formula & space group & system & method & mean atomic volume [Å³/atom] & observed \\
\hline
SrCuMn$_{2}$O$_{5}$ & P2$_{1}$2$_{1}$2$_{1}$, #19 & - & r²SCAN+U & 12 & - \\
AuSbTeSe & P3m1, #156 & - & r²SCAN+rVV10 & 28 & - \\
MnAs$_{2}$O$_{4}$ & P4$_{2}$/mbc, #135 & - & HSEsol & 15 & - \\
PtIn$_{2}$GeS$_{5}$ & P-1, #2 & - & r²SCAN+rVV10 & 21 & - \\
Y$_{2}$FeS$_{5}$ & P2$_{1}$/c, #14 & - & r²SCAN+rVV10 & 20 & - \\
MnWO4 & I41md & - & r²SCAN+U & 12 & MnWO4 (P2/c): volume 11.58 Å³/atom (diffraction) \\
MnFeHfN$_{3}$ & Imm2, #44 & - & DFT (r2SCAN) & 10 & - \\
Al$_{3}$P$_{3}$N$_{8}$ & P-1, #2 & non-spin-polarized & hybrid DFT (HSE06) & 11 & - \\
Ta$_{2}$Co$_{3}$Si & Cmcm, #63 & - & DFT (r2SCAN) & 13 & - \\
Fe2PdS4 & Cmm2 & - & r²SCAN+rVV10 & 18 & - \\
NaCaAgHgAs$_{2}$ & P2$_{1}$/m, #11 & - & DFT-PBEsol & 22 & - \\
alpha-sodium metaaluminate & - & - & r²SCAN+U & 9 & - \\
TaVMn2 & Fm-3m & - & DFT (r2SCAN) & 13 & - \\
ordered ZnSe$_{0.5}$S$_{0.5}$ & I-42d, #122 & - & r²SCAN+rVV10 & 21 & - \\
Mn$_{10}$Ga$_{3}$Ge$_{3}$ & P-62m, #189 & - & DFT-PBEsol & 13 & - \\
WAsO$_{4}$ & P-1, #2 & - & r²SCAN+rVV10 & 15 & - \\